When L12 ScRh3 is calculated with r²SCAN+rVV10, the magnetization M is 0.00 Bohr magnetons per atom. We ran LDA on CaCuP2O7 (space group P21/c) (remark: of the electrons alone, at long wavelengths) and found that its RI is 1.95 and its refractive index anisotropy (Δn) is 0.219. When SrMn2As2 (space group P-3m1) is calculated with PBE+D3, the formation enthalpy is -0.55 eV per atom. When L21 Co2MnSi is calculated with r2SCAN, the formation enthalpy is -0.49 eV per atom. As measured, Co2MnSi (Fm-3m) has a formation enthalpy of -169 kJ/mol (at 298 K, by direct synthesis calorimetry).